Simulation summary

Cs4CaF5 (space group I4/m), (001) facet, 4.5 Å slab; r²SCAN; average nearest-neighbour interatomic distance: 2.474 Å; height difference between the highest and lowest nuclei in the film: 3.500 Å; separation of the closest pair of atoms: 2.149 Å
magnesium monoxide, Rh dopant on a Mg site (RhMg), 1 out of 27; GGA-PBEsol; substitution energy: 5.95 eV
monoclinic LaTaO4 (space group P21/c), Sn substituting for Ta, 12.5% Sn; r2SCAN+rVV10; net spin magnetic moment per cell: 1 μ_B; maximum site-projected spin moment: 0.475 μ_B
YScAgIn (space group F-43m); r²SCAN; lattice parameter a: 7.205 Å
NbMn2S6 (space group C2/m), 2D form, 2-layer slab; r2SCAN+rVV10; WF: 5.54 eV
YHg3 (space group P6_3/mmc); GGA-PBEsol; average volume per atom: 22.5 Å³/atom; vs experiment: volume = 22.56 Å³/atom (diffraction)
InGaNAs (space group Pmc2_1), (110) facet, 6.6 Å slab; HSE; calculated direct gap Eg,dir: 1.816 eV
yttrium disilicide (space group P6/mmm), Ag dopant on an Y site (AgY), 1 out of 8; AM05 (remark: doubtful: it includes the strain energy of another functional's geometry); substitution energy: 3.73 eV
K2I3Br (space group C2/m); GGA-PBEsol; highest Γ-point phonon frequency of the simulation cell: 175.2 1/cm; mixing enthalpy with respect to C2/m KBr2 and C2/m KI2: 49.13 meV atom⁻¹
LaFAt2 (space group R3m), 2D form, 3-layer slab; DFT-LDA (remark: doubtful: the result may have an error that comes from the set-up or the analysis); electron affinity: 3.90 eV
V3Nb2Cr2 (space group C2/m); mBEEF; calculated bandgap: 0.00 eV
Ni2Cu2AlIn2 (space group Amm2); r²SCAN; average volume per atom: 14.1 Å³/atom
HfFe4Ge6 (space group I-42m); PBEsol+DMFT; largest paramagnetic-state d-shell local moment at long times: 0.102 μ_B; maximum instantaneous local moment of a d shell: 1.641 μ_B
Cd5Hg2Te7 (space group Cm), neutral antisite Hg on the Te sublattice (HgTe) (site 6 of 7), 42-atom simulation cell, with respect to the elemental phases; r²SCAN; defect formation enthalpy ΔHf: 2.98 eV
NiCu (space group Pnma), (100) facet, 3.5 Å slab; PBEsol+DMFT; largest paramagnetic-state d-shell local moment at long times: 0.547 μ_B; maximum instantaneous local moment of a d shell: 1.018 μ_B; QP mass enhancement: 3.554
La2AlSi (space group Amm2); HSE; DOS within ~0.4 eV of EF: 0.674 states/eV per atom
V2CuAl (space group P4/mmm), neutral antisite Cu on the vanadium sublattice (Cu_V), supercell of 32 atoms; GGA-PBEsol; DOS within ~0.4 eV of EF: 0.779 states/eV per atom
WMo3CrC5 (space group Amm2), Co substituting for Cr, 1 in 5; GGA-PBEsol; substitution energy: 1.67 eV
MnAuCuAl (space group F-43m); GGA-PBEsol; DOS within ~0.2 eV of EF: 0.326 states/eV per atom; Fermi velocity averaged over the Fermi surface: 7.624 10⁵ m/s; spin polarisation near the Fermi level: -4.29 %; Voigt–Reuss–Hill shear modulus: 27.55 GPa; VRH-averaged elastic modulus E: 77.69 GPa; elastic constant C11: 146.0 GPa
CaMnAsH (space group P4/nmm), (100) facet, 3.8 Å slab; r²SCAN; specific surface energy: 0.89 J/m2
strontium metasilicate (space group Pm-3m), Hf dopant on a Sr site (HfSr), 1 out of 8; optB86b-vdW (remark: doubtful); net spin magnetic moment per cell: 0.221 μ_B; maximum site-projected spin moment: 0.021 μ_B
L12 Cu3Zn; r²SCAN; lattice parameter a: 3.631 Å
LaMn2SiN (space group Cmcm), (100) facet, 5.7 Å slab; r²SCAN (remark: not the ground state); net spin moment: 1.02 μ_B/atom
HfAu4Ga, (100)-oriented film, thickness ≈ 7 Å, indexed as {110} in the underlying tetragonal cell; GGA-PBEsol (remark: doubtful); DOS within ~0.2 eV of EF: 0.445 states/eV per atom
Cu2I3 (space group Cc), (010) surface, 18.4 Å film; HSE; WF: 6.40 eV
La2AuAl7 (space group P4mm), Ga dopant on an Al site (GaAl) (site 2 of 5), 1 out of 28; GGA-PBEsol; DOS within ~0.4 eV of EF: 0.401 states/eV per atom
VRh2 (space group Pnma); PET-OMat-S (machine-learned potential); bulk modulus B: 228 GPa
Ga3AlAs4 (space group R3m), neutral As monovacancy (VAs) (site 7 of 8), 48-atom simulation cell, with respect to the elemental phases; SOGGA11 (remark: doubtful: it includes the strain energy of another functional's geometry); defect formation enthalpy ΔHf: 2.92 eV
Mg3Y2 (space group P4/mmm); HSEsol; DOS within ~0.2 eV of EF: 0.628 states/eV per atom
Mg2Cd4S5Se (space group Cm), neutral Mg self-interstitial (Mg_i), supercell of 36 atoms; r²SCAN (remark: doubtful); net spin magnetic moment per cell: 0.249 μ_B; maximum site-projected spin moment: 0.072 μ_B
NbNi2Te2Se (space group P-1), neutral antisite Se on the Nb sublattice (SeNb), 36-atom simulation cell, with respect to the elemental phases; rVV10; defect formation enthalpy ΔHf: 2.79 eV
NiF3 (space group R-3), (11-20) surface, 9.6 Å film; GGA-PBEsol; specific surface energy: 0.73 J/m2